Computed values

Al3B3N5As (Cm)
functional: HSE06@PBE
calculated band gap: 1.91 eV

fluorite TiO2 (Fm-3m)
functional: DFT (PBEsol)
calculated band gap: 1.07 eV
lab value: TiO2 (phase not stated): band gap 3.2 eV (bulk)

V2S3Se (P-6m2), +1.5% biaxial strain in the (0001) plane
functional: DFT-LDA
calculated band gap: 0.00 eV

B2 AlPt (No. 221), (001) plane strained biaxially by +1.5%
functional: DFT-LDA
calculated band gap: 0.00 eV
lab value: unstrained AlPt (P213): band gap 0 eV (a metal, no gap)

hexagonal ZnTe (No. 186)
functional: GLLB-SC
calculated band gap: 2.12 eV
lab value: ZnTe (P63mc): band gap 2.3 eV (nanostructure, micro-photoluminescence of single nanowires at room temperature)

MgCaTe₂ (No. 156), (0001) plane strained biaxially by +3.6%
functional: GW (G₀W₀@PBE)
calculated band gap: 3.04 eV

PtTa₃Si₄ (No. 6), (001) plane strained biaxially by +2%
functional: DFT (PBEsol)
calculated band gap: 0.00 eV

WZrLi₂O₆ (No. 146), (0001)-plane biaxial strain: -1.5%, cell clamped out of plane
functional: HSE06@PBE
calculated band gap: 5.11 eV

Ge3SiO8 (Immm)
functional: DFT (PBE)
calculated band gap: 1.95 eV

ordered Hf₀.₅Ti₀.₅O₂ (No. 113), +1% strain along [100], no Poisson relaxation
functional: B3LYP
calculated band gap: 4.00 eV
lab value: Hf0.5Ti0.5O2 (orthorhombic, Pbcn): optical gap 3.42 eV (film, annealed, indirect allowed transition, XPS Hf:Ti 0.38:0.62, optical absorption)

ordered MnGa₀.₆Al₀.₄ (No. 12), spin-paired calculation
functional: DFT (PBE)
calculated band gap: 0.00 eV

SiO₂ (No. 9), uniaxial strain ∥ [100]: -3%
functional: DFT (PBEsol)
calculated band gap: 5.58 eV
lab value: unstrained SiO2 (quartz, P3121): band gap 9.0 eV (approximate)

ordered AlP₀.₅Sb₀.₅ (No. 160), (0001) plane strained biaxially by +1.6%
functional: DFT (PBEsol)
calculated band gap: 0.30 eV

hexagonal Ag₂O (No. 164), lattice fixed to that of Ag₂F
functional: PW91
calculated band gap: 0.00 eV
lab value: unstrained Ag2O (Pn-3m): band gap 1.4 eV (direct, approximate)

ordered TiSe₁.₅S₀.₅, freestanding sheet, both in-plane lattice constants changed by +4.5%
functional: HSE06 hybrid DFT
calculated band gap: 1.55 eV

Be₄HgSSe₄ (No. 44)
functional: r2SCANh
calculated band gap: 2.65 eV

MgO
functional: HSE06 hybrid DFT
calculated band gap: 6.23 eV
lab value: band gap 7.8 eV

AlGa₂PAs₂ (No. 5), (001)-plane biaxial strain: +2.25%, cell clamped out of plane
functional: HSE06@PBE
calculated band gap: 1.66 eV

Ta₂O₅ (No. 12), initially C2/m
functional: HSE06@PBE
calculated band gap: 4.99 eV
lab value: Ta2O5 (Amm2): band gap 4.0 eV (powder, diffuse reflectance)

SbB₅N₆ (No. 156), lattice fixed to that of AlB₅N₆
functional: DFT (PBE)
calculated band gap: 0.48 eV

WTaN₂ (No. 8)
functional: r2SCAN+rVV10
calculated band gap: 0.00 eV

Cd3Zn3Se2Te4 (P3m1), +1% uniaxial strain along [1-100]
functional: HSE06@PBE
calculated band gap: 0.83 eV

Ta₃Ga₂ (No. 127), lattice fixed to that of Be₂Ta₃
functional: DFT-LDA
calculated band gap: 0.00 eV

cubic CdS (No. 216)
functional: AM05
calculated band gap: 1.12 eV
lab value: band gap 2.5 eV

Lu₂YAlO₆ (No. 155)
functional: HSE06@PBE
calculated band gap: 4.97 eV

ordered YSc₀.₅Ga₀.₅N₂ (No. 166), uniaxial strain ∥ [11̄00]: -4.5%
functional: mBJ
calculated band gap: 1.42 eV

Sr3ZrHf2O9 (P4/mmm), -3% biaxial strain in the (001) plane
functional: PBE0@PBE
calculated band gap: 6.10 eV

rock-salt VN (No. 225)
functional: vdW-DF
calculated band gap: 0.00 eV
lab value: band gap 0 eV (NaCl type, a metal, no gap)

SnNbBa₂O₆ (No. 123), lattice fixed to that of Pb₂NbSnO₆
functional: BLYP
calculated band gap: 0.00 eV

orthorhombic CsPbBr3 (Pnma), +2.4% biaxial strain in the (001) plane
functional: DFT (PBE)
calculated band gap: 2.75 eV

Ta₂SrPbO₆ (No. 123)
functional: DFT (PBEsol)
calculated band gap: 0.00 eV

Ti₄CN₃ (No. 166), (0001)-plane biaxial strain: -4.5%, cell clamped out of plane
functional: r2SCAN meta-GGA
calculated band gap: 0.00 eV